Calculated properties

In7YO12 (R3) by r2SCAN → cell volume per atom 13.0 Å³/atom
CrMnSrCsN4 (P21/m) by r2SCAN → calculated minimum direct energy gap 0.44 eV, calculated band-gap energy (incl. SOC) 0.30 eV
Al5Li3Te8 (P1), (101) facet by r²SCAN+rVV10 (remark: may be polar) → γ_surf 0.50 J m-2
Ti2BiO4 (C2/m) by r2SCAN → cell volume per atom 17.7 Å³/atom
ordered Mg0.5Hg0.5Ge0.5Si0.5As0.5P1.5 (P1) by DD-r²SCANH with spin-orbit coupling → lowest direct band-to-band transition energy minus band gap in DD-r2SCANH 0.01 eV
Y7NaSi8 (Pmmn) by r2SCAN → bulk modulus B0 78 GPa
CdV2C (P-3m1) by r2SCAN → cell volume per atom 13.1 Å³/atom
MnZrGe (P-62m) by r2SCAN → magnetic moment per atom 0.96 μB/atom
ZnAg3 (P63/mmc) by r2SCAN → magnetic moment per atom 0.00 μB/atom
scandium tantalate (ScTaO4) (P21/c), (11-1) facet by band alignment in G0W0 (on r²SCAN's bands) → G0W0 ionization potential 8.72 eV, G0W0 electron affinity of the most stable surface 4.15 eV
Zr3O2 (R-3c), (10-10) surface by r2SCAN → vacuum work function 3.32 eV
CdAg2SiS4 (I-4) by HSE06 → calculated bandgap energy 2.43 eV [measured: CdAg2SiS4 (Pmn21): band gap = 2.56 eV (powder, diffuse reflectance)]
PtRhGe2 (P21/m) by r2SCAN → volumetric mass density 11.69 g/cm^3, decomposition energy ΔEd (compound minus competing phases) -20 meV per atom, cohesive energy of the solid 5.29 eV atom⁻¹, density of states at the Fermi level 0.14 per eV per atom
Li12Mg5Zn4S15 (Imm2), (103) surface by r2SCAN (remark: may be polar) → γ_surf 0.62 J m-2
W2As3 (C2/m) by r2SCAN → magnetic moment per atom 0.00 μB/atom
NbGd3O7 (Cmcm) by r2SCAN → volumetric mass density 7.48 g/cm^3, decomposition energy ΔEd (compound minus competing phases) -5 meV per atom, cohesive energy of the solid 7.03 eV atom⁻¹
Sc2WO6 (P321) by HSE06 → calculated minimum direct energy gap 4.75 eV, volumetric mass density 5.85 g/cm^3, decomposition energy ΔEd (compound minus competing phases) 16 meV per atom
Fe4MnSi3 (Cmcm) by r2SCAN → volumetric mass density 6.46 g/cm^3, decomposition energy ΔEd (compound minus competing phases) -7 meV per atom, cohesive energy of the solid 4.78 eV atom⁻¹, density of states at the Fermi level 0.42 per eV per atom
TiSiAs (P4/nmm) by r2SCAN → orientationally averaged coefficient of linear thermal expansion αL at room temperature from fully quasiharmonic r²SCAN calculations 10.7 ppm/°C, fraction of the positive contribution to thermal expansion canceled by modes with negative Grüneisen parameters at room temperature (r2SCAN) 0.00 %, lowest linear thermal expansion coefficient in any direction at room temperature (r2SCAN) 8.5 ppm/°C, r2SCAN linear thermal expansion coefficient (LTEC) along the direction of maximum expansion at room temperature 11.1 ppm/°C
Zr8C2N (C2/m), (001) surface by r²SCAN+rVV10 → γ_surf 1.86 J m-2
Cu15O8 (R-3m) by r2SCAN → volumetric mass density 6.02 g/cm^3, decomposition energy ΔEd (compound minus competing phases) 55 meV per atom, cohesive energy of the solid 4.01 eV atom⁻¹, density of states at the Fermi level 0.41 per eV per atom
CdV2O6H2 (Pnma) by r²SCAN+U → bulk modulus B0 86 GPa
InSbSe (P3m1) by r²SCANh → magnetic moment per atom 0.00 μB/atom
RhAgS2 (R3m) by r²SCAN+rVV10 → shear modulus of elasticity 32 GPa, Young's modulus 87 GPa